DFT results

Within DFT-HSE06, MoNi [P4/mmm] is found to have a B0 of 263 GPa. Within DFT-r2SCAN, titanium(IV) selenide (TiSe₂) [Pbcn] ((001) in-plane biaxial strain of -2.4%, no out-of-plane cell relaxation) is found to have an average distance from each atom to its closest neighbor of 2.453 angstrom, a d_min(Ti–first shell) of 2.453 angstrom and a distance from Ti to its farthest first-shell neighbor of 2.635 angstrom. Within MN12-SX, CsKBe₂Br₆ (cesium potassium beryllium bromide) [Cm] (biaxially strained by +1.5% in the (100) plane) is found to have a theoretical bandgap energy of 4.69 eV. Within RPA@r2SCAN, MgGa₂SiO₆ [R3] is found to have an E_f of -2.55 eV/atom. intermetallic PtPdNi₄ [F4̄3m] (at the lattice parameters of MnPdNi₄) was studied in vdW-DF-cx, where its density of states within about 0.2 eV of the Fermi energy equals 1.716 states/eV per atom, its spin polarisation near the Fermi level equals -68.26 % and its highest spin moment of any atom equals 0.642 Bohr magnetons. Within DFT-PBEsol, AlGa₃P₄ (aluminum gallium phosphide) [Amm2] is found to have a highest zone-center phonon frequency of the computed cell of 451.7 1/cm and a mixing energy relative to AlP and GaP in the P42/mnm structure of 3.279 meV per atom. Within DFT-r2SCAN, platinum(IV) fluoride (PtF₄) [Fdd2] is found to have a lowest Γ-point phonon frequency excluding acoustic modes (imaginary reported as negative) of 79.27 1/cm, a mean high-frequency relative permittivity of 3.615 and a mean long-wavelength refractive index of 1.901. Cs₃ClI₂ [P3̄m1] was studied in DFT-HSE06, where its theoretical bandgap energy equals 4.90 eV. Within DFT-HSE06, LaCuS₂ (lanthanum copper sulfide) [Pmma] is found to have a theoretical bandgap energy of 1.01 eV. MgY2HfO6 [R3] was studied in DFT-PBEsol, where its C44 equals 68.96 GPa, its isotropic Poisson ratio (VRH) equals 0.281, its longitudinal wave speed cL in a polycrystal equals 6.027 km s⁻¹, its polycrystalline shear wave velocity equals 3.324 km s⁻¹ and its θD^el equals 474.3 K. Within DFT-HSE06, InGa₂PSb₂ [Cm] (at the lattice parameters of InGa₂AsSb₂) is found to have a theoretical bandgap energy of 0.26 eV. Within DFT-r2SCAN, HfTiGe₂C₄ [P3m1] is found to have a calculated density of 6.547 g/cc, an average distance from each atom to its closest neighbor of 2.025 angstrom, a unit cell dimension a of 3.329 angstrom, a unit-cell edge length c of 11.09 angstrom and a Ge-site bond length averaged over the 4 nearest neighbours of 2.019 angstrom. When unstrained WSe2 (P63/mmc) is measured, the highest zone-centre phonon is 310 cm⁻¹ (resonant Raman scattering). Within GFN1-xTB (tight binding), 2H-tungsten(IV) selenide [P6₃/mmc] (under +6.75% shear between [11̄00] and [112̄0]) (remark: without LO-TO splitting) is found to have a highest optical phonon frequency at Γ of 311 1/cm. Within DFT-r2SCAN, NaLiBe2Bi2 [P-3m1] (remark: doubtful: the cell is unstable against strain in DFT) is found to have a shear modulus (VRH average) of 16.25 GPa, a Young's modulus E in the Hill approximation of 42.12 GPa, a C11 of 104.7 GPa, a C12 of 22.03 GPa, a C13 of 11.29 GPa and a C33 of 42.51 GPa. MgTiZn2 [Fm-3m] was studied in PBEsol+DMFT, where its largest screened d-shell local moment in the paramagnetic phase equals 0.353 Bohr magnetons, its maximum equal-time d-shell moment equals 1.857 Bohr magnetons and its quasiparticle mass renormalization equals 1.287. GeSiC₂ [R3m] (ε_[0001] = -0.5%, uniaxial) was studied in B3LYP, where its theoretical bandgap energy equals 1.88 eV. Within HSE06+D3(BJ), ZnNS₃ [C2/m] (remark: without LO-TO splitting) is found to have a highest optical phonon frequency at Γ of 839 1/cm. Mo2Sn2PtS10 [P-3m1] was studied in TM (remark: doubtful: it includes the strain energy of another functional's geometry), where its E_f equals -0.51 eV/atom. WReTe4 [R3m] was studied in TM, where its theoretical bandgap energy equals 0.00 eV. Within GFN1-xTB (tight binding), Ge₃C [P6₃mc] is found to have a cell volume per atom of 18.6 Å3/atom. GaAlN₂ (gallium aluminum nitride) [Pmc2₁] was studied in DFT (LDA), where its theoretical bandgap energy equals 3.04 eV. LiLu2O3H [Immm] (on the lattice of LiLa2O3H) was studied in DFT-HSE06, where its theoretical bandgap energy equals 2.86 eV. Sc₂AlF₉ (scandium aluminum fluoride) [P3̄m1] was studied in DFT-PBEsol, where its B0 equals 105 GPa. β-selenium(IV) oxide (biaxially strained by +1.6% in the (001) plane) was studied in optB88-vdW, where its theoretical direct band gap equals 3.402 eV.